Computed values

compound, symmetry, case, theory, remark, result, expt.
Zn2PBr, R3m, "neutral P-on-Br antisite, 28-atom cell", PBE+D3, -, theoretical widest DOS gap near the Fermi level E_F 0.761 eV; theoretical HOMO-LUMO gap 0.000 eV, -
In2GaAlO6, "P-6m2, no. 187", "neutral oxygen-site vacancy (V_O) (next to 3 Ga), 30 atoms per supercell", PBE0@PBE, -, theoretical widest DOS gap near the Fermi level E_F 2.934 eV; theoretical HOMO-LUMO gap 2.934 eV, -
Mo3SSe4Te, "Cm, no. 8", "iodine substitutional on selenium (I_Se) (site 1 of 4), 1 in every 12 substituted", WC, -, theoretical widest DOS gap near the Fermi level E_F 0.680 eV; theoretical HOMO-LUMO gap 0.000 eV, -
GeSi3O8, "Cmmm, no. 65", -, HSE06@PBE, -, theoretical widest DOS gap near the Fermi level E_F 5.937 eV; theoretical HOMO-LUMO gap 5.937 eV, -
Ga3P2As, "P3m1, no. 156", -, DFT (PBE), -, theoretical widest DOS gap near the Fermi level E_F 0.839 eV; theoretical HOMO-LUMO gap 0.839 eV, -
InSc2N3, "P3m1, no. 156", "oxygen substitutional on nitrogen (O_N) (next to 4 Sc), 16.7% O-doped", HSE06 hybrid DFT, "doubtful: the moment doesn't fit the electron count, so bands are partly filled on this k-mesh", theoretical widest DOS gap near the Fermi level E_F 1.758 eV; theoretical HOMO-LUMO gap 0.000 eV; total spin magnetic moment of the cell 0.856 μ_B; largest local magnetic moment (spin contribution) 0.293 μ_B, -
Ga3PAs2, "P63mc, no. 186", "zinc substitutional on gallium (Zn_Ga) (next to 4 As), 1 in every 18 substituted", DFT (PBEsol), -, theoretical widest DOS gap near the Fermi level E_F 0.640 eV; theoretical HOMO-LUMO gap 0.000 eV, -
Si12CN15, "P-6, no. 174", -, B3LYP, -, theoretical widest DOS gap near the Fermi level E_F 2.669 eV; theoretical HOMO-LUMO gap 2.164 eV; largest local magnetic moment (spin contribution) 0.391 μ_B, -
AlBN2, P3m1, -, HSEsol, -, theoretical widest DOS gap near the Fermi level E_F 5.369 eV; theoretical HOMO-LUMO gap 5.369 eV, -
enargite Cu3AsS4, -, "phosphorus substitutional on arsenic (P_As), 1 in every 4 substituted", DFT (PBEsol), -, theoretical widest DOS gap near the Fermi level E_F 0.460 eV; theoretical HOMO-LUMO gap 0.044 eV, undoped Cu3AsS4 (Pmn21): band gap = 1.24 eV
InGaAl2Sb4, "I-42m, no. 121", "neutral indium antisite on the aluminum site (In_Al), 32 atoms per supercell", PBE0, -, theoretical widest DOS gap near the Fermi level E_F 2.034 eV; theoretical HOMO-LUMO gap 2.034 eV, -
Ge3Si3N8, "Cc, no. 9", -, HSE06@PBE, -, theoretical widest DOS gap near the Fermi level E_F 4.630 eV; theoretical HOMO-LUMO gap 4.630 eV, -
In3Al2As5, "Cm, no. 8", -, DFT (PBE), -, theoretical widest DOS gap near the Fermi level E_F 0.252 eV; theoretical HOMO-LUMO gap 0.252 eV, -
KO3Cl phase II, R3m, "Ba substituting for K, 1 in 7", r2SCAN meta-GGA, -, theoretical widest DOS gap near the Fermi level E_F 4.972 eV; theoretical HOMO-LUMO gap 0.000 eV, undoped KO3Cl (P21/m): band gap = 8.0 eV (reflection and photoemission yield spectra)
Mg2CdZnTe4, P1, "neutral Zn vacancy (site 1 of 2), 32-atom cell", RPBE, -, theoretical widest DOS gap near the Fermi level E_F 1.483 eV; theoretical HOMO-LUMO gap 0.000 eV, -
InB2N3, "Cmc21, no. 36", "silicon substitutional on boron (Si_B) (site 2 of 2), 1 in every 16 substituted", DFT (PBEsol), -, theoretical widest DOS gap near the Fermi level E_F 0.449 eV; theoretical HOMO-LUMO gap 0.000 eV, -
Bi2Se3, Pnma, "neutral Se vacancy (site 2 of 3), 40-atom cell", PBE+D3(BJ), -, theoretical widest DOS gap near the Fermi level E_F 0.363 eV; theoretical HOMO-LUMO gap 0.107 eV, "undoped Bi2Se3 (tetradymite, R-3m): band gap = 0.27 eV (298 K)"
MnZnO2, "P1, no. 1", "neutral oxygen-site vacancy (V_O) (site 3 of 4), 32 atoms per supercell", revPBE, -, theoretical widest DOS gap near the Fermi level E_F 0.948 eV; theoretical HOMO-LUMO gap 0.948 eV, -
InGaAlSb3, "Imm2, no. 44", "neutral indium antisite on the gallium site (In_Ga), 30 atoms per supercell", B3LYP, -, theoretical widest DOS gap near the Fermi level E_F 1.549 eV; theoretical HOMO-LUMO gap 1.549 eV, -
K2GeAs2, "Ibam, no. 72", "neutral arsenic-site vacancy (V_As), 30 atoms per supercell", r2SCANh, doubtful, theoretical widest DOS gap near the Fermi level E_F 0.818 eV, -
CdZnTe2, P3m1, -, DFT (PBEsol), -, theoretical widest DOS gap near the Fermi level E_F 0.750 eV; theoretical HOMO-LUMO gap 0.750 eV, -
Mg5ZnO6, "Cm, no. 8", "neutral oxygen-site vacancy (V_O) (site 2 of 6), 36 atoms per supercell", r2SCAN meta-GGA, -, theoretical widest DOS gap near the Fermi level E_F 1.790 eV; theoretical HOMO-LUMO gap 1.790 eV, -
CuAu-ordered Ga2PAs, -, -, PBE0@PBE, -, theoretical widest DOS gap near the Fermi level E_F 2.500 eV; theoretical HOMO-LUMO gap 2.500 eV, "GaP0.5As0.5 (alloy, F-43m): band gap = 2.05 eV"
Al7P2As5, "R3m, no. 160", "tin substitutional on aluminum (Sn_Al) (site 1 of 7), 1 in every 21 substituted", DFT (PBE), -, theoretical widest DOS gap near the Fermi level E_F 1.106 eV; theoretical HOMO-LUMO gap 0.000 eV, -
In2AlAs3, "I-4m2, no. 119", "neutral aluminum-site vacancy (V_Al), 30 atoms per supercell", r2SCAN meta-GGA, -, theoretical widest DOS gap near the Fermi level E_F 0.785 eV; theoretical HOMO-LUMO gap 0.000 eV, -
GaAl3O6, "R3, no. 146", "neutral oxygen-site vacancy (V_O) (site 1 of 2), 40 atoms per supercell", HSE06@PBE, -, theoretical widest DOS gap near the Fermi level E_F 3.807 eV; theoretical HOMO-LUMO gap 3.807 eV, "GaAl3O6 (alloy, R-3c): band gap = 7.88 eV (film, XPS energy-loss onset)"
B2NP, "R3m, no. 160", "silicon substitutional on phosphorus (Si_P), 1 in every 7 substituted", revTPSS, -, theoretical widest DOS gap near the Fermi level E_F 0.260 eV; theoretical HOMO-LUMO gap 0.000 eV, -
Pb3ZrTi2O9, "Pm, no. 6", "neutral lead-site vacancy (V_Pb) (6-fold site), 30 atoms per supercell", PBE0, doubtful, theoretical widest DOS gap near the Fermi level E_F 2.541 eV, -
InGaTe2, -, "Ge substituting for Ga in a sheet, 1 in 9", DFT (PBEsol), -, theoretical widest DOS gap near the Fermi level E_F 0.712 eV; theoretical HOMO-LUMO gap 0.000 eV, -
HfSnO4, "Pmma, no. 51", "nitrogen substitutional on oxygen (N_O) (next to 1 Hf and 1 Sn), 6.25% N-doped", PBE0, -, theoretical widest DOS gap near the Fermi level E_F 3.594 eV; theoretical HOMO-LUMO gap 3.594 eV; total spin magnetic moment of the cell 1 μ_B; largest local magnetic moment (spin contribution) 0.600 μ_B, -
beta-gallium oxide, "C2/m, no. 12", "fluorine substitutional on oxygen (F_O) (site 1 of 3), 1 in every 18 substituted", r2SCAN+D3(BJ), -, theoretical widest DOS gap near the Fermi level E_F 2.296 eV; theoretical HOMO-LUMO gap 0.000 eV, "undoped Ga2O3 (beta, monoclinic, C2/m): band gap = 4.85 eV"
perovskite potassium magnesium fluoride, -, "gallium substitutional on magnesium (Ga_Mg), 1 in every 8 substituted", DFT (PBEsol), -, theoretical widest DOS gap near the Fermi level E_F 4.739 eV; theoretical HOMO-LUMO gap 0.231 eV, -